Simulation summary

## Fe5Co4Pt in No. 123
DFT (PBEsol) results
volume per atom: 11.5 A^3/atom

## Ag3AlGa2S6 in No. 159, +2.4% [11-20] uniaxial strain
PET-OMat-S (machine-learned potential) results
volume per atom: 19.4 A^3/atom

## NbCu3 in No. 225
PET-MAD-S 1.6 (machine-learned potential) results
volume per atom: 13.2 A^3/atom

## La2FeAlO6 in No. 12, under biaxial strain of +2% in the (001) plane
r2SCAN meta-GGA results
volume per atom: 11.8 A^3/atom

## Sc4Ni6SnGe3 in No. 6
MACE-MPA-0 (machine-learned potential) results
volume per atom: 15.6 A^3/atom

## Pt3CuGe6 in R-3m
DFT (PBEsol) results
volume per atom: 17.4 A^3/atom

## Ca3HfSnO7 in No. 107
r2SCAN meta-GGA results
volume per atom: 13.6 A^3/atom

## RuPd3Ni2Si3 in No. 38
PET-OMat-S (machine-learned potential) results
volume per atom: 13.2 A^3/atom

## YNi7Al4 in No. 6
MACE-MPA-0 (machine-learned potential) results
volume per atom: 13.3 A^3/atom

## CaLa2SiO6 in R-3
DFT (PBEsol) results
volume per atom: 12.2 A^3/atom

## Mg2AgF5 in Cmcm, -1% biaxial strain in the (001) plane
HSE06 hybrid DFT results
volume per atom: 12.5 A^3/atom

## La2Y2PtCu3 in Pmm2, Pmm2 order with 50% unlike pairs
MACE-MPA-0 (machine-learned potential) results
volume per atom: 23.7 A^3/atom

## Fe7Cr6 in No. 166
PET-OMat-S (machine-learned potential) results
volume per atom: 11.3 A^3/atom

## C10H8N2 in No. 14, +3% [001] uniaxial strain
rVV10 results
volume per atom: 10.2 A^3/atom
observed: unstrained C10H8N2 (P21/c): volume = 10.67 Å³/atom (100 K, diffraction)

## ScFe4Ga in No. 216, spin-parallel state
r2SCAN meta-GGA results
remark: doubtful
volume per atom: 13.8 A^3/atom

## Au4Ag4Ge in No. 139
r2SCAN+SOC results
volume per atom: 17.3 A^3/atom

## C7H3ClN2O2 in No. 2, under 3 GPa pressure
r2SCAN+D3(BJ)-ATM results
volume per atom: 10.5 A^3/atom
observed: C7H3ClN2O2 (P-1) at ambient pressure: volume = 12.91 Å³/atom (294 K, diffraction)

## Sr8RuPtO12 in No. 148
MACE-MPA-0 (machine-learned potential) results
volume per atom: 15.3 A^3/atom

## Rb2NiF5 in No. 123, magnetic moments reversed on every other (001) plane
DFT (PBEsol) results
volume per atom: 17.7 A^3/atom

## RuPt2Ni2Ga5 in P4mm, at 2 GPa
SevenNet-l3i5 (machine-learned potential) results
volume per atom: 13.7 A^3/atom

## HfZr2S2Te4 in No. 8, under biaxial strain of +1.2% in the (001) plane
rev-vdW-DF2 results
volume per atom: 28.3 A^3/atom

## BaPb3 in No. 166, under biaxial strain of +1.6% in the (0001) plane
optB88-vdW results
volume per atom: 37.5 A^3/atom

## TaAu3 in Pm-3m
PET-OMat-S (machine-learned potential) results
volume per atom: 18.2 A^3/atom

## FePt6Ag in No. 123
SevenNet-l3i5 (machine-learned potential) results
volume per atom: 15.4 A^3/atom

## Pd4CuAu in C2/m
r2SCAN meta-GGA results
volume per atom: 14.9 A^3/atom

## Co4In3Sn2Sb in No. 156
r2SCAN meta-GGA results
volume per atom: 18.4 A^3/atom

## Fe3Co2Ni7 in No. 5
PET-OMat-S (machine-learned potential) results
volume per atom: 11.0 A^3/atom

## ordered CdS0.8Te0.2 in No. 82
r2SCAN meta-GGA results
volume per atom: 27.2 A^3/atom

## Hf3RuRh2 in P4/mmm, at 4 GPa
DFT (PBEsol) results
volume per atom: 16.4 A^3/atom

## HfSi3C4 in No. 38, 42% unlike-species pairs, Imm2 ordering
r2SCAN meta-GGA results
volume per atom: 11.7 A^3/atom

## PuIn2 in Fd-3m
rMS-RPBEl results
volume per atom: 25.2 A^3/atom

## Zn4S2SeTe in Fmm2
DFT (PBEsol) results
remark: doubtful: it relaxed to a cell whose proportions differ from the given one's by over 8%
volume per atom: 22.0 A^3/atom